DFT results

RhH2 [P63mc] | r2SCAN | maximum zone-center phonon frequency without the nonanalytic correction 1229 cm-1
CuBr-IV [P4/nmm] | optB86b-vdW | average volume per atom 21.6 A^3/atom [observed: CuBr (F-43m): volume = 23.09 Å³/atom (diffraction)]
ZrCuSb [P63/mmc] | r²SCAN, from the optical spectrum | plasma frequency of the conduction electrons 2.57 eV
Na2SrPb2Te4 [R-3m] | r2SCAN | electronic part of the relative permittivity at the r²SCAN level 8.20
K3Li3Be5F16 [P-1] | r²SCAN+rVV10 | crystal density 2.20 g/cc | cohesive energy of the solid 4.87 eV/atom
Ga(NH2)F2 [Amm2] | r²SCAN+rVV10 | ΔHf -1.58 eV/atom
α-BiBO [C2] | r2SCAN | electronic part of the relative permittivity at the r²SCAN level 3.18 [observed: electronic permittivity = 2.9 (monoclinic, single crystal, along b, 300 K, polarized IR reflectivity)]
HgGa3 [R-3m] | PBEsol | computed bandgap 0.00 eV
CdPdIr2O6 [Cmmm] | r²SCAN, from the optical spectrum | plasma frequency of the conduction electrons 0.84 eV
aluminum orthophosphate [Cmcm] | r2SCAN | crystal density 3.51 g/cc | E_hull (compound itself excluded from the hull) 56 meV/atom | cohesive energy of the solid 5.85 eV/atom [observed: AlPO4 (berlinite (trigonal), P3121): density = 2.63 g/cm³ (from lattice parameters)]
Li3TiO3F [Pmn21] | r2SCAN | magnetization M 0.00 Bohr magnetons per atom
delafossite silver ferrite [R-3m] | r²SCAN+U | maximum on-site magnetic moment 4.00 μ_B | net magnetization 0.00 T
NbO(AsO4) [P4/n] | r2SCAN (remark: without LO-TO splitting) | ω_max(Γ) 979 cm-1
SrPd2In2 [I4/mmm], wavelength: 633, thickness: 10 | PBEsol | lowest plasma energy ħω_p over all polarisations 4.56 eV | reflectivity at 633 nm 75 % | −Re(ε)/Im(ε) at a wavelength of 633 nm 1.45 | L* 84 | CIE a* 3 | CIELAB b* 27
KSmTe2 [R-3m], carriers: both | full matrix elements in PBEsol, on HSE06's bands | electron mobility calculated with full electron–phonon matrix elements 52 cm²/Vs | μp (full-matrix-element calculation) 40 cm²/Vs
Ti3AuN [Pm-3m] | r²SCAN+rVV10 | average volume per atom 13.8 A^3/atom